- CoFeMoCr3B4 (space group No. 6): SevenNet-l3i5 (machine-learned potential) transverse speed of sound in a polycrystal 4.178 km/s, elastic Debye temperature 661.6 K
- ZnCd2Te3 (space group No. 119), Cu_Zn center, 1 in 5: PBEsol+D3 (remark: doubtful: it includes the strain energy of another functional's geometry) substitution energy 1.1 eV
- RhCuAl4 (space group I422), Ni substituting for Rh, 1 in 4: PBEsol lattice constant a 5.970 Å, lattice constant c 4.923 Å, mean distance from the doped site to its 10 nearest neighbours 2.495 Å, change in volume per atom -1.711 %
- CdGeN2 (11-20) surface (space group No. 160), 5.0 Å film: PBE surface energy 0.8 J/m2
- Au2Ag (010) surface (space group No. 71), 8.2 Å film: PBEsol density of states within about 0.2 eV of the Fermi level 0.291 states/eV per atom
- FeN, (110)-oriented slab, about 9 Å thick, with Mn for the outermost Fe: r2SCAN density of states within about 0.2 eV of the Fermi level 0.470 states/eV per atom
- NbScB4 (space group No. 47): SCAN density of states within about 0.4 eV of the Fermi level 0.128 states/eV per atom
- HfSn2Se6 (space group C2/m), sheet, 2 layers: PET-OMat-S+D3(BJ) (machine-learned potential) cleavage energy 0.4 J/m2
- In (space group I4/mmm), (001) surface, 13.9 Å film: PBE+rVV10L calculated band gap 0.0 eV; vs experiment: bulk In (I4/mmm): band gap 0 eV (a metal, no gap)
- WZ AlAs: PBEsol energy of formation -0.4 eV/atom; vs experiment: AlAs (F-43m): formation enthalpy -28 kcal/mol, or -0.607 eV/atom
- spinel SnZn2O4, V_O^0 center, 28-atom cell: r2SCAN mean outward shift of the defect site's first shell of neighbours 0.045 Å, largest shift of a host atom 0.222 Å
- L10 AlTi (110) surface, 8.0 Å film: r2SCAN (remark: doubtful: it includes the strain energy of another functional's geometry) surface energy 1.8 J/m2
- polar orthorhombic ZrO2 (100) surface, 5.3 Å film: PBEsol calculated band gap 3.8 eV; vs experiment: bulk ZrO2 (P21/c): band gap 5.5 eV
- CrTi2N3 (space group No. 71), Bi_Ti center, 10% Bi: LDA density of states within about 0.4 eV of the Fermi level 0.394 states/eV per atom, spin polarisation near the Fermi level -2.37 %, net spin moment of the cell 9.831 μB, largest spin moment on one atom 2.406 μB
- BaH2 (space group Pnma), (010) surface, 4.1 Å film: PBE0 ionization energy 5.1 eV
- LiI (space group Fm-3m), (110) surface, 12.8 Å film: HSE06@PBE calculated smallest direct gap 4.660 eV; vs experiment: bulk LiI (Fm-3m): band gap 5.9 eV